{"formula": "HgCaGe", "sg": "P6₃/mmc", "xc": "PET-OMat-S (machine-learned potential)", "remark": "without LO-TO splitting", "ω_max(Γ) [cm^-1]": 183}
{"formula": "PdMnCo₂", "sg": "P4/nmm", "xc": "PBEsol+DMFT", "maximum PM-phase persistent d-shell moment [μ_B]": 2.877, "largest instantaneous d-shell magnetic moment [μ_B]": 3.219}
{"formula": "Pt7Si", "sg": "Fm-3m", "xc": "DFT-r2SCAN", "cell volume per atom [Å³ per atom]": 15.0}
{"formula": "Ga₂In₄P₅As", "sg": "P3m1", "xc": "DFT-r2SCAN", "mh* (harmonic average over directions) [m_e]": 0.196}
{"formula": "tristrontium diarsenide (Sr₃As₂)", "sg": "Immm", "xc": "DFT-r2SCAN", "conduction-band effective mass [m_e]": 0.19}
{"formula": "TiMoNi4Ag2", "sg": "P-4m2", "xc": "SevenNet-0 (machine-learned potential)", "cell volume per atom [Å³ per atom]": 13.7}
{"formula": "1T-palladium diselenide", "sg": "P3̄m1", "xc": "rVV10", "cell volume per atom [Å³ per atom]": 21.0, "measured": "PdSe2 (Pbca): volume 21.20 Å³/atom (diffraction)"}
{"formula": "CdSn₂Pb₃Te₆", "sg": "C2/m", "xc": "DFT-HSE06", "theoretical band gap [eV]": 0.43}
{"formula": "Cu₂SrF₆", "sg": "C2/m", "xc": "SevenNet-0 (machine-learned potential)", "E_f [eV/atom]": -2.27}
{"formula": "Si3Ge5", "sg": "R3m", "xc": "DFT-r2SCAN", "density [g/cm³]": 4.277, "average nearest-neighbor distance [angstrom]": 2.401, "lattice constant a [angstrom]": 3.946, "unit-cell edge length c [angstrom]": 38.64, "average of the 4 shortest interatomic distances from the Si site [angstrom]": 2.394}
{"formula": "NiCo₃Mn₃", "sg": "I4mm", "xc": "MACE-MPA-0 (machine-learned potential)", "remark": "not the ground state", "modulus of rigidity (Hill average) [GPa]": 82.63, "Hill-averaged Young's modulus [GPa]": 194.7, "Hill-averaged Poisson ratio": 0.178, "polycrystalline longitudinal sound velocity [km/s]": 4.949, "transverse acoustic velocity vT in polycrystalline form [km/s]": 3.097, "ΘD (elastic) [K]": 456.3}
{"formula": "Ga₂PAs", "sg": "P4/mmm", "xc": "vdW-DF3-opt2", "E_f [eV/atom]": -0.02}